DFT results

At the r2SCAN+rVV10 level, MnSbOF3 (#2) shows a largest local moment of 4.07 Bohr magnetons, a saturation magnetisation μ_0M_s of 0.00 T and a min(E_non-FM) − EFM of -26.1 meV per magnetic atom.
At the r2SCAN level, YHg (#221) (spin polarization neglected) shows a volume of 25.4 A^3/atom. Experimentally, YHg (Pm-3m) has a volume of 24.96 Å³/atom (diffraction).